First-principles data

| Crystal | Symmetry | System | experiment | Method | Remark | Result |
|---|---|---|---|---|---|---|
| SrMg2N2 | P4mm | Cu substituting for Mg, 25% Cu | - | r2SCAN meta-GGA | - | lattice constant c 5.689 Å; mean distance from the doped site to its 4 nearest neighbours 2.136 Å; change in volume per atom -1.939 % |
| NbMo3Se4Te4 | P3m1, no. 156 | Cr incorporated on the Mo sublattice (CrMo) (next to 6 Se), substituted fraction x = 1/9 | - | r²SCAN+rVV10 | - | lattice constant c 27.07 Å; mean distance from the doped site to its 6 nearest neighbours 2.525 Å |
| PNF2 | Cmc21 | - | a = 8.69, b = 5.38, c = 4.86 Å (217 K, X-ray fibre diffraction, on the paper's own axes) | HSE06+D3 | - | lattice constant c 4.989 Å |
| InSiTe3 | P-31m | Al substituting for Te, 1 in 18 | - | r²SCAN+rVV10 | - | lattice constant c 7.134 Å; mean distance from the doped site to its nearest neighbour 2.455 Å; change in volume per atom 0.961 % |
| BaTeSe2 | P4mm, no. 99 | Bi incorporated on the Se sublattice (BiSe), with 3.12% bismuth | - | DFT (PBEsol) | - | lattice constant c 4.265 Å; mean distance from the doped site to its 2 nearest neighbours 2.927 Å; change in volume per atom 1.181 % |
| low cristobalite (silica) | - | C incorporated on the O sublattice (CO), with 12.5% carbon | - | HSE06 hybrid DFT | - | lattice constant c 7.298 Å; mean distance from the doped site to its 2 nearest neighbours 1.809 Å; change in volume per atom 8.418 % |
| SrAgTeF | P4/nmm, no. 129 | - | c = 9.595 Å | HSE06 hybrid DFT | doubtful: two programs disagree under PBEsol | lattice constant c 9.703 Å |
| gray selenium | - | substitutional Mg atom (MgSe), with 5.56% magnesium | - | r²SCAN+rVV10 | - | lattice constant c 5.025 Å; mean distance from the doped site to its 2 nearest neighbours 2.598 Å; change in volume per atom -3.126 % |
| ordered Hf0.25Zr0.75Se1.5Te0.5 | P3m1, no. 156 | Sb incorporated on the Se sublattice (SbSe) (site 2 of 6), substituted fraction x = 1/24 | - | r²SCAN+D3(BJ) | doubtful | lattice constant c 25.36 Å |
| Ti5Se4 | I4/m | La substituting for Ti (7-fold site), 20% La | - | r2SCAN meta-GGA | - | lattice constant c 3.659 Å; mean distance from the doped site to its 7 nearest neighbours 3.161 Å; change in volume per atom 17.99 % |
| iron silicide (Fe5Si3) | P63/mcm, no. 193 | Ti incorporated on the Fe sublattice (TiFe) (15-fold site), substituted fraction x = 1/20 | - | r2SCAN meta-GGA | - | lattice constant c 4.662 Å; mean distance from the doped site to its 15 nearest neighbours 2.767 Å; change in volume per atom 1.906 % |
| Ca-La-Ru compound Ca2La2Ru | P2/m, no. 10 | Ni incorporated on the Ru sublattice (NiRu), substituted fraction x = 1/6 | - | r2SCAN meta-GGA | - | lattice constant c 5.972 Å |
| SnPbO3 | R-3 | - | - | r²SCAN+rVV10 | doubtful | lattice constant c 19.23 Å |
| Mg-Zn-In compound Mg5Zn2In | Fmmm, no. 69 | Sn incorporated on the In sublattice (SnIn), substituted fraction x = 1/4 | - | r2SCAN meta-GGA | - | lattice constant c 13.15 Å; mean distance from the doped site to its 10 nearest neighbours 3.058 Å; change in volume per atom 0.273 % |
| magnesium titanium oxide (MgTi2O4) | I41/amd, no. 141 | Pb incorporated on the Ti sublattice (PbTi), substituted fraction x = 1/8 | - | r2SCAN meta-GGA | - | lattice constant c 8.658 Å; mean distance from the doped site to its 6 nearest neighbours 2.406 Å; change in volume per atom 5.455 % |
| CaZnIn | P31m | Ni substituting for Zn, 1 in 9 | - | r2SCAN meta-GGA | - | lattice constant c 4.592 Å; mean distance from the doped site to its 6 nearest neighbours 2.635 Å; change in volume per atom -1.197 % |
| hafnium telluride (Hf5Te4) | I4/m, no. 87 | Pt incorporated on the Hf sublattice (PtHf) (12-fold site), with 10% platinum | - | r2SCAN meta-GGA | - | lattice constant c 3.742 Å; mean distance from the doped site to its 12 nearest neighbours 3.063 Å; change in volume per atom -0.823 % |
| scheelite zirconium germanate | - | Pd incorporated on the Ge sublattice (PdGe), substituted fraction x = 1/4 | - | HSE06 hybrid DFT | - | lattice constant c 10.48 Å; mean distance from the doped site to its 4 nearest neighbours 1.950 Å; change in volume per atom 1.050 % |
| stannite Cu2HgSnS4 | - | Se incorporated on the Cu sublattice (SeCu), substituted fraction x = 1/8 | - | DFT (PBEsol) | - | lattice constant c 11.20 Å; mean distance from the doped site to its 4 nearest neighbours 2.616 Å; change in volume per atom 0.681 % |
| lithium borocarbide | P63/mmc, no. 194 | - | a = 2.75, c = 7.05 Å (hexagonal layered, powder, laboratory X-ray diffraction) | r2SCAN meta-GGA | doubtful: two programs disagree under PBEsol | lattice constant c 6.991 Å |
| barium copper oxide (BaCu2O2) | I41/amd, no. 141 | As incorporated on the O sublattice (AsO), substituted fraction x = 1/12 | - | r2SCAN meta-GGA | - | lattice constant c 10.34 Å; mean distance from the doped site to its 2 nearest neighbours 2.264 Å; change in volume per atom 3.767 % |
| BaSi4O9 | P-6c2 | Br substituting for O (2-fold site), 1 in 18 | - | HSE06 hybrid DFT | - | lattice constant c 9.410 Å; mean distance from the doped site to its 2 nearest neighbours 2.503 Å; change in volume per atom 5.720 % |
| CaVF4 | I41md | Br substituting for F (next to 1 Ca and 2 V), 1 in 16 | - | HSE06 hybrid DFT | - | lattice constant c 6.881 Å; mean distance from the doped site to its 3 nearest neighbours 2.591 Å; change in volume per atom 4.429 % |
| La2Ag4AlCdIn2 | P4mm, no. 99 | - | - | r2SCAN meta-GGA | doubtful | lattice constant c 11.10 Å |
| francium gold selenide (FrAu3Se2) | P-3m1, no. 164 | I incorporated on the Se sublattice (ISe), substituted fraction x = 1/12 | - | r2SCAN meta-GGA | doubtful | lattice constant c 5.415 Å |
| ordered CuI0.75Cl0.25 | P-42m, no. 111 | at a (001) biaxial strain of -1%, indices referred to the ordered structure's axes | - | DFT (PBEsol) | doubtful | lattice constant c 5.873 Å |
| tetragonal barium molybdate | - | Lu incorporated on the Mo sublattice (LuMo), substituted fraction x = 1/4 | - | DFT (PBEsol) | - | lattice constant c 12.56 Å; mean distance from the doped site to its 4 nearest neighbours 2.105 Å; change in volume per atom -0.176 % |